First-principles data

Calculations on monoclinic MoReS2Se2 [Cm] with PBE+D3(BJ) yield an avg. interlayer spacing of 6.213 angstrom.
When CdCl2 (R-3m) is measured, the band gap is 6.4 eV (single crystal, near-normal-incidence reflectance). Calculations on rhombohedral CdCl2 [R-3m] with HSE06@PBE yield a calculated lowest direct bandgap of 5.012 eV.
In the lab, Ga (Cmce) shows a work function of 4.16 eV (mean of literature values, surface cleanliness less certain). With PBE+D3(BJ), we obtain for the (010) surface of Ga [Cmce] (7.7 Å film) a workfunction of 4.3 eV.
Calculations on the (11-20) surface of NaBiS2 [R-3m] (8.0 Å film) with PET-OMat-S (machine-learned potential) yield a surface energy per unit area of 0.3 J/m^2.
Calculations on Mg3AsP [Cmme] with HSE06@PBE yield a calculated band gap Eg of 1.2 eV.
Calculations on a (11-20) slab of rhombohedral TeO3 [R-3c] (5.1 Å film) with PBE+D4 yield an electron affinity χ of 8.0 eV.
Calculations on a neutral Cu interstitial in CaCu5 [P6/mmm] (36-atom cell, Cu-rich) with DFT (PBE) yield a defect formation enthalpy ΔHf of 1.1 eV.
With DFT (PBEsol), we obtain for the (0001) surface of β-MoSi2 [P6222] (8.8 Å film) an average nearest-neighbor distance ⟨dNN⟩ of 2.492 angstrom, a film thickness measured between the outermost atomic centers of 6.647 angstrom and a closest atom–atom distance of 2.433 angstrom.
Calculations on orthorhombic CdHgZnTe3 [Imm2] with r2SCAN meta-GGA yield a hole effective mass mh* harmonically averaged over directions of 0.145 m0.
Calculations on a (111) film of Cs2GeCl6 (about 11 Å thick) with DFT (PBEsol) yield an electron affinity χ of 4.2 eV.
Calculations on a sheet of In3AlGa2S3Se3 [Cm] (2 layers) with PBE0@PBE yield a calculated lowest direct bandgap of 2.730 eV.
With DFT (PBEsol), we obtain for a neutral O vacancy defect (4-fold site) in trigonal La2O3 [P-3m1] (under -1% of biaxial strain in the (0001) plane, 30-atom cell) an average outward breathing displacement of the defect's nearest neighbours of 0.067 angstrom and a maximum atomic displacement in the host lattice of 0.139 angstrom.
Experimentally, Ni (Fm-3m) has a mean surface energy of 1.82 J/m². Calculations on a (001) slab of γ-Ni (6.9 Å film) with DFT (PBEsol) yield a surface energy per unit area of 2.6 J/m^2.
Calculations on a neutral Al vacancy defect (site 4 of 4) in trigonal Ga2Al4PAs5 [P3m1] (36-atom cell, from the pure elements) with DFT (PBE) (remark: doubtful: it includes the strain energy of another functional's geometry) yield a defect formation enthalpy ΔHf of 3.5 eV.
Calculations on a sheet of monoclinic MoReS4 [C2/m] (1 layer) with rev-vdW-DF2 yield a workfunction of 4.7 eV.
Calculations on a (11-20) slab of hexagonal Au2AlSn [P-6m2] (8.2 Å film) with DFT-LDA yield a workfunction of 4.6 eV.
Calculations on the (11-20) surface of NaAlSSe [R3m] (16.2 Å film) with DFT (PBE) yield an ionization potential (IP) of 4.9 eV.
With DFT-LDA, we obtain for a (10-10) slab of Na3As-type Na3Sb (9.3 Å film) a workfunction of 3.3 eV.
Calculations on trigonal InAl5As6 [P-3m1] with MACE-MPA-0 (machine-learned potential) yield a GH of 28.10 GPa, a Young's modulus E in the Hill approximation of 74.85 GPa, an elastic tensor component C11 of 105.5 GPa, an elastic tensor component C12 of 55.47 GPa, an elastic tensor component C13 of 54.44 GPa and an elastic tensor component C33 of 131.1 GPa.
Calculations on a neutral Te vacancy defect (site 3 of 5) in monoclinic BiSb3SeTe5 [Cm] (30-atom cell) with B3LYP yield a calculated widest band gap in the vicinity of the Fermi level of 0.712 eV and a calculated gap between the highest occupied and lowest unoccupied levels of 0.712 eV.
Calculations on a sheet of Fe2AsCl [P4mm] (1 layer) with DFT-LDA yield a DOS within ~0.2 eV of EF of 0.427 states/eV per atom, a spin polarization near the Fermi level of 39.68 % and a highest spin moment of any atom of 2.505 μ_B.
Calculations on a (100) slab of orthorhombic TiNiSi [Pnma] (12.3 Å film) with PBE+rVV10L (remark: doubtful: it includes the strain energy of another functional's geometry) yield a surface energy per unit area of 3.0 J/m^2.
Calculations on trigonal V3Co2NiSi3 [P3m1] with DFT (PBE) yield an a-axis lattice constant of 3.826 angstrom and a lattice constant c of 9.641 angstrom.
Calculations on a (11-20) slab of trigonal BaTlSiH [P3m1] (9.0 Å film) with HSE06@PBE yield an electron affinity χ of 3.1 eV.
With optB86b-vdW, we obtain for hexagonal Co4CuAg3 [P-6m2] (remark: doubtful: it includes the strain energy of another functional's geometry) a ΔHf of 0.4 eV per atom.
Measurements on SnS2 (P-3m1) find an ionisation energy of 6.44 eV (single crystal, 300 K, slight surface contamination, possible band bending, XPS). Calculations on a sheet of 4H-SnS2 [P63mc] (4 layers) with DFT-LDA (remark: doubtful) yield an ionization potential (IP) of 6.9 eV.
Measurements on OsB2 (Pmmn) find a = 4.684, b = 2.871, c = 4.075 Å (on the paper's own axes) and a density of 12.828 g/cm³ (X-ray). With DFT (PBEsol), we obtain for orthorhombic OsB2 an a-axis lattice constant of 2.868 angstrom, a length of lattice vector b of 4.678 angstrom, a lattice constant c of 4.069 angstrom, a D_calc of 12.89 g/cm³, an average nearest-neighbor distance ⟨dNN⟩ of 1.937 angstrom and a closest atom–atom distance of 1.820 angstrom.
With PW91, we obtain for the (100) surface of Zn2BVAs4 [I-4] (5.3 Å film) an ionization potential (IP) of 4.8 eV.
With vdW-DF2, we obtain for a (110) slab of orthorhombic GeSiO4 [C2221] (10.2 Å film) a calculated band gap Eg of 3.7 eV.
Experimentally, ZnSe (F-43m) has an ionisation energy of 6.82 eV (vacuum-cleaved surface). Calculations on a (11-20) slab of wurtzite ZnSe [P63mc] (4.0 Å film) with DFT (PBEsol) yield an ionization potential (IP) of 6.0 eV.
With DFT (PBE), we obtain for the (100) surface of HfTiSi2 [Pmn21] (7.4 Å film) (remark: doubtful: it includes the strain energy of another functional's geometry) a surface energy per unit area of 1.9 J/m^2.
Calculations on rhombohedral CoNiCu4 [R-3m] with DFT (PBE) yield an a-axis lattice constant of 3.900 angstrom and a lattice constant c of 19.11 angstrom.